- MgCdS<sub>2</sub> [I-42d]: r²SCAN highest zone-centre vibration of the computed cell 349.6 cm⁻¹
- Ca<sub>5</sub>VO<sub>6</sub> [C2/m], +2% uniaxial deformation along [010]: HSE (remark: not the ground state) lattice constant a 5.747 Å, lattice constant b 10.20 Å, lattice constant c 5.737 Å, density 3.641 g/cm³, mean distance to the nearest neighbour 2.312 Å, shortest distance from V to its first shell of neighbours 2.263 Å
- α-quartz SiO<sub>2</sub>, external pressure of 1.5 GPa: GGA-PBEsol (remark: without LO-TO splitting) top optical phonon 1133 cm-1; vs measured: SiO2 (P3221) at ambient pressure: highest zone-centre phonon = 1157 cm⁻¹ (1.5 K, infrared reflectivity fit)
- GeSi<sub>5</sub> [Imm2], -1.5% uniaxial deformation along [010]: GGA-PBEsol (remark: without LO-TO splitting) top optical phonon 506 cm-1
- AlGeSb [R-3m], at the lattice parameters of GaGeSb: r²SCAN mean distance to the nearest neighbour 2.571 Å, mean distance from the Al site to its 4 nearest neighbours 2.605 Å
- Al3NPAs [P3m1], +2% uniaxial strain along [1-100]: r²SCAN+D4 volume 17.6 Å³/atom
- cassiterite (SnO<sub>2</sub>), +1.5% equibiaxial strain in (100): PET-MAD-S 1.6 (machine-learned potential) energy relative to the unstrained cell 4.972 meV/atom, mean in-plane stress, positive in tension 4.271 GPa
- CaO: r²SCAN (remark: without LO-TO splitting) top optical phonon 292 cm-1; vs measured: highest zone-centre phonon = 311 cm⁻¹
- AuNi₂CdN [P4/mmm]: GGA-PBEsol volume 12.9 Å³/atom
- Cd4HgS5 [R3m]: TASK mean electron mass 0.19 m_e
- GaAlP<sub>2</sub> [R3m], +0.75% equibiaxial strain in (0001): PET-OMAD-S (machine-learned potential) energy relative to the unstrained cell 1.244 meV/atom, mean in-plane stress, positive in tension 1.299 GPa
- ZnAl<sub>2</sub>Se<sub>4</sub> [P-42m], +1.5% strain along the [110] axis, no transverse cell relaxation: LDA energy relative to the unstrained cell 1.718 meV/atom, uniaxial stress, positive in tension 1.601 GPa
- RaSrMgMoO6 [F-43m]: r²SCAN+D3(BJ) static permittivity 27.9
- LaPtGe<sub>3</sub> [I4mm]: PET-OMat-S (machine-learned potential) volume 20.6 Å³/atom
- NaBeBi [P63/mmc]: BEEF-vdW (remark: without LO-TO splitting) top optical phonon 471 cm-1
- BaMg<sub>2</sub>P<sub>2</sub>O<sub>8</sub> [P-3]: GGA-PBEsol calculated smallest direct gap 4.907 eV
- W<sub>2</sub>Ru<sub>3</sub>Pt<sub>3</sub> [P-6m2]: r²SCAN density of states within about 0.2 eV of the Fermi level 0.646 states/eV per atom
- NiAs-type ScTe [P63/mmc], +1.5% uniaxial strain along [11-20]: HSE density of states within about 0.2 eV of the Fermi level 0.515 states/eV per atom
- HfRuCoZn [F-43m]: MACE-MPA-0 (machine-learned potential) energy of formation -0.33 eV/atom
- Mg3ZnCd [Imm2]: HSE calculated band gap 0.00 eV
- Pt3Au6ZnHg2 [Cmm2], +1% biaxial strain in the (100) plane: GAM density of states within about 0.4 eV of the Fermi level 0.336 states/eV per atom, energy relative to the unstrained cell 0.877 meV/atom, mean in-plane stress, positive in tension 0.880 GPa
- La3GaC [Pm-3m]: optPBE-vdW energy of formation -0.33 eV/atom
- Bi<sub>2</sub>Sb<sub>4</sub>O<sub>8</sub>Te [P-1]: r²SCAN+D4 calculated smallest direct gap 1.955 eV
- CrB-type YCo [Cmcm]: optB88-vdW+SOC density of states within about 0.2 eV of the Fermi level 1.081 states/eV per atom
- Cu<sub>3</sub>Al<sub>5</sub> [Cmm2]: HSE (remark: doubtful) density of states within about 0.2 eV of the Fermi level 0.269 states/eV per atom
- RbReCl<sub>6</sub> [R-3], at the lattice parameters of CsReCl<sub>6</sub>: GGA-PBEsol (remark: without LO-TO splitting) top optical phonon 371 cm-1
- Ta<sub>4</sub>P<sub>4</sub>Te<sub>3</sub>Se [C2]: LDA (remark: doubtful: it includes the strain energy of another functional's geometry) energy of mixing from TaPSe and TaPTe in the Immm structure 16.30 meV/atom
- tetragonal PbTiO3 [P4mm]: PET-MAD-S 1.6+D3(BJ) (machine-learned potential) (remark: doubtful: it relaxed to a cell whose proportions differ from the given one's by over 8%) volume 12.6 Å³/atom; vs measured: volume = 12.68 Å³/atom (298 K, diffraction)
- KSe [P-6m2]: r²SCAN volume 34.8 Å³/atom
- Ag<sub>2</sub>WS<sub>4</sub> [I-42m], +3% strain along the [100] axis, no transverse cell relaxation: HSE calculated smallest direct gap 2.478 eV
- BaMgO2 [P4/nmm]: DD-r²SCANH calculated smallest direct gap 5.552 eV
- B3Al4P3As4 [R3m]: HSE calculated band gap 1.27 eV